Calculated properties

Co$_{2}$Sb$_{3}$As (P2$_{1}$); r2SCAN+rVV10; bulk modulus B: 119 GPa
CoNi$_{2}$GeAs (Pnma); DFT-r2SCAN; bulk modulus B: 162 GPa
yttrium aluminum nitride YAl$_{4}$N$_{5}$ (R3m); DFT-r2SCAN; bulk modulus B: 183 GPa
monoclinic As$_{2}$Te$_{3}$; r2SCAN+D4; bulk modulus B: 24 GPa; vs experiment: bulk modulus = 24 GPa (powder, high-pressure X-ray diffraction)
TaPtGa (F-43m); DFT-r2SCAN; bulk modulus B: 194 GPa
SrRh3O6 (P21/m); DFT-PBEsol; bulk modulus B: 97 GPa
YZrCN (P4/mmm); DFT-r2SCAN; bulk modulus B: 197 GPa
molybdenum rhenium carbide Mo$_{3}$Re$_{2}$C (P4$_{1}$32); DFT-PBEsol; bulk modulus B: 334 GPa